First-principles data

According to DD-r2SCANH with spin-orbit coupling, CsYTe₂ (P6₃/mmc) has a calculated energy gap of 2.19 eV.
According to r2SCAN+rVV10, Pb4SnTeS4 (R3m) has a density of 7.34 g/cc, an energy relative to the most stable decomposition products of 28 meV per atom and a cohesive energy of the solid of 3.65 eV/atom.
According to DFT-r2SCAN, Sc₄Ru₇As₆ (Im-3m) has an average volume per atom of 15.6 Å^3/atom.
According to r2SCAN+rVV10, K2AgCuO4 (Cmmm) has a shear elastic modulus of 29 GPa and a Young's modulus (Y) of 76 GPa.
According to r2SCAN+U, Tl2HfF6 (Fm-3m) has a density of 6.97 g/cc and an energy relative to the most stable decomposition products of 53 meV per atom.
At the DFT-r2SCAN level, TiNbC (P3m1) shows a max. atomic moment of 0.19 μB, a magnetisation μ0M of 0.19 T, an absolute DOS spin polarization at EF of 43 % and an energy of the lowest non-ferromagnetic order relative to the ferromagnetic state of 9 meV per magnetic atom.
According to DFT-r2SCAN, RbHgF₄ (I4₁/a) has an average volume per atom of 17.1 Å^3/atom.
At the DFT-r2SCAN level, U5Ga3N (P63/mcm) (no spin) shows a density of 13.62 g/cc, a cohesive energy of the solid of 4.70 eV/atom and a density of states at the Fermi level of 1.708 per eV per atom.
According to DFT-r2SCAN, ThTiGeO₆ (Cm) has an enthalpy of formation of -3.08 eV/atom.
At the DFT-r2SCAN level, URhSi (P-62m) (remark: the magnetic order is undecided) shows a max. atomic moment of 1.88 μB, a magnetisation μ0M of 0.00 T, an absolute DOS spin polarization at EF of 0.0 % and an energy of the lowest non-ferromagnetic order relative to the ferromagnetic state of -1 meV per magnetic atom. Measurements on URhSi (Pnma) find an ordered moment of 0.5 μB (for U) and a saturation moment per atom of 0.1903 μB (single crystal, 2 K, SQUID magnetometry).
According to r2SCAN+U, Li3MnFe2F12 (P21212) (remark: the magnetic order is undecided) has a max. atomic moment of 4.05 μB, a magnetisation μ0M of 0.24 T and an energy of the lowest non-ferromagnetic order relative to the ferromagnetic state of -38 meV per magnetic atom.
At the DFT (LDA) level, KZnBi (P-6m2) shows an average volume per atom of 31.4 Å^3/atom.
At the r2SCAN+rVV10 level, Re₂SiAs₂ (P-4c2) shows an enthalpy of formation of -0.05 eV/atom.
According to DFT-HSE06, K4V2O7 (C2/m) has a calculated energy gap of 5.07 eV.
At the DFT-r2SCAN level, EuB₂O₂F₄ (P1) shows an average volume per atom of 11.3 Å^3/atom.
According to DFT-PBE, SrRh2As2 (I4/mmm) has a net magnetization of 0.00 μ_B/atom.
At the DFT-r2SCAN level, FeCoIrGa (F-43m) shows a max. atomic moment of 3.20 μB, a magnetisation μ0M of 1.14 T, an absolute DOS spin polarization at EF of 88 % and an energy of the lowest non-ferromagnetic order relative to the ferromagnetic state of 204 meV per magnetic atom.
According to DFT-r2SCAN, Rb₂BeCo₂S₄ (P4₂/nnm) has an average volume per atom of 22.2 Å^3/atom.
According to DFT-PBE, NaYSn (P6₃/mmc) has an average volume per atom of 27.1 Å^3/atom.
According to the Hubbard-I limit (on PBEsol, with multiplets scaled to measurement), Eu₃BO₆ (Cmc2₁) has a lanthanide valence in the Hubbard-I approximation of 3 and an energy to transfer an electron from the filled bands into the 4f shell of 3.1 eV.
According to DFT-r2SCAN, Li₂ZrBr₄Cl₂ (C2/c) has a net magnetization of 0.00 μ_B/atom.
At the DFT-r2SCAN level, NaCo8S8 (Fm-3m) shows a calculated energy gap of 0.06 eV.
According to PBE+U, MnSnO₄ (P2/c) has a density of 6.02 g/cc.
At the r2SCAN+U level, Lu2MnFeO6 (P21/c) shows a spin polarisation of the current along its most favourable direction of 0.0 %, a largest altermagnetic splitting between spin-up and spin-down bands of 0.00 eV, an avg. altermagnetic splitting ΔE_avg of 0.000 eV and an energy by which the lowest altermagnetic ordering is favored over its best non-AM competitor of -13.0 meV per magnetic atom.